Simulation summary

InB₂P₃ (space group R3) (+2% (11-20) biaxial strain, out-of-plane dimension fixed) was studied in PBE+D3, where its hole effective mass (harmonic mean over directions) equals 0.362 m₀. Within optB88-vdW, AlRuBi₂O₆ (space group P4/mmm) (remark: doubtful: it includes the strain energy of another functional's geometry) is found to have a formation energy per atom of -1.72 eV per atom. wurtzite AlN (space group P63mc) (at 3 GPa) was studied in PW91, where its theoretical lowest direct band-gap energy E_dir equals 4.223 eV. When AlN (2H, P63mc) at ambient pressure is measured, the band gap is 6.2 eV (direct). Zr₂HfO₆ (space group I4/mmm) (at 6 GPa) was studied in GLLB-SC, where its theoretical lowest direct band-gap energy E_dir equals 6.393 eV. Within rev-vdW-DF2, VNbRu₂N₄ (space group Cm) is found to have a near-Fermi-level density of states (DOS, window half-width ≈ 0.2 eV) of 0.523 states/eV per atom. Within WC, AlGa₂InO₆ (space group R3) (biaxial ε_∥ = -0.5%, (0001) plane) is found to have a strain-induced change in total energy of 0.734 meV per atom and an average in-plane stress (tensile positive) of -2.303 GPa. VReSTe3 (space group P3m1) was studied in LDA, where its near-Fermi-level density of states (DOS, window half-width ≈ 0.2 eV) equals 1.004 states/eV per atom. HfTiN2 (space group P4/mmm) was studied in revPBE (remark: without LO-TO splitting), where its highest phonon wavenumber at q = 0 (without LO–TO splitting) equals 529 cm^-1. Within PBE, ordered Mg₀.₆₂₅Zn₀.₃₇₅S (space group R3m) (at 5 GPa) is found to have an electron band mass of 0.41 m₀. Within PBEsol, Nd2O2Se (space group P-3m1) (remark: not the ground state) is found to have an atomic volume of 18.4 Å^3/atom. Measurements on Nd2O2Se (P-3m1) find a volume of 19.12 Å³/atom (diffraction). Within PBE, TiO₂ (space group C222₁) is found to have an atomic volume of 24.7 Å^3/atom. In the lab, TiO2 (P42/mnm) shows a volume of 10.41 Å³/atom (diffraction). Within PBE, CuBiOTe (space group P4/nmm) (+3% uniaxial strain along [001], other dimensions held) is found to have a near-Fermi-level density of states (DOS, window half-width ≈ 0.2 eV) of 0.138 states/eV per atom. Within rev-vdW-DF2, NbZrN₂ (space group P4/mmm) (+2% strain applied along the [001] axis) is found to have an atomic volume of 11.5 Å^3/atom. Within HSE03, TiSrO₂Se (space group Pmm2) is found to have a theoretical band gap of 2.07 eV. Within SCAN, TiSi (space group Cmmm) (biaxial ε_∥ = -1%, (001) plane) is found to have a near-Fermi-level density of states (DOS, window half-width ≈ 0.2 eV) of 0.543 states/eV per atom, a strain-induced change in total energy of 1.768 meV per atom and an average in-plane stress (tensile positive) of -1.833 GPa. Within PET-OMAD-S (machine-learned potential), a sheet of TiSnSSe3 (remark: without LO-TO splitting) is found to have a highest phonon wavenumber at q = 0 (without LO–TO splitting) of 322 cm^-1. Within LDA, GaBN2 (space group P-6m2) is found to have a lowest optical-branch frequency at the BZ center (negative for an imaginary mode) of -196.8 cm^-1. WO₂ (space group P2₁/c) (at the lattice parameters of TiO₂) was studied in PBE, where its lowest optical-branch frequency at the BZ center (negative for an imaginary mode) equals -366.1 cm^-1. Within PBE, a sheet of HfSSe is found to have an EA of 4.96 eV. Within PBEsol, LaY3Pt4Bi4 (space group Cm) (+2.4% biaxial strain in the (001) plane, other dimensions held) is found to have an avg. NN distance r_NN of 2.902 Å, a distance from lanthanum to the closest atom in its first coordination shell of 2.991 Å and a maximum first-shell bond length around lanthanum of 3.024 Å. Within r2SCAN, Al₂CoO₄ spinel is found to have a magnetic moment per atom of 0.00 μB per atom. Ge₅C (space group Imm2) was studied in MACE-MPA-0 (machine-learned potential), where its atomic volume equals 18.7 Å^3/atom. PbSi₆C₄Ge₃ (space group R3m) was studied in PBE, where its near-Fermi-level density of states (DOS, window half-width ≈ 0.4 eV) equals 0.248 states/eV per atom. Within SevenNet-l3i5 (machine-learned potential), W₂GeSiO₈ (space group Imm2) is found to have a bulk modulus K of 223 GPa. Ge8SSe7 (space group Pm) was studied in rev-vdW-DF2, where its atomic volume equals 23.3 Å^3/atom. C15 V₂Zr (space group Fd-3m) was studied in r2SCAN, where its near-Fermi-level density of states (DOS, window half-width ≈ 0.2 eV) equals 2.105 states/eV per atom. Within MACE-MPA-0 (machine-learned potential), AlCdCaSi₂ (space group P3m1) is found to have a lowest optical-branch frequency at the BZ center (negative for an imaginary mode) of 88.22 cm^-1. ordered Sn₀.₅Si₀.₅O₂ (space group Cmmm) was studied in SevenNet-l3i5 (machine-learned potential), where its atomic volume equals 10.1 Å^3/atom. Within PET-OMat-S (machine-learned potential), Mo₂NbZrN₄ (space group P2/m) (biaxial ε_∥ = -1.5%, (001) plane) is found to have an atomic volume of 10.6 Å^3/atom. Ti₂CN (space group P4/mmm) was studied in PBEsol, where its density of states at the Fermi energy equals 0.307 states/eV per atom and its avg. Fermi velocity v_F equals 6.104 10⁵ m/s. Within PBE, IrCuAl4 (space group I422) is found to have a density ρ of 6.535 g/cm^3, an avg. NN distance r_NN of 2.569 Å, a lattice parameter a of 6.075 Å, a cell length c of 5.008 Å and an avg. NN distance at the Ir site (10 neighbors) of 2.582 Å. NbRuSr₂O₆ (space group P4/mmm) was studied in PBEsol (remark: doubtful), where its spin polarization around the Fermi energy equals -33.90 %.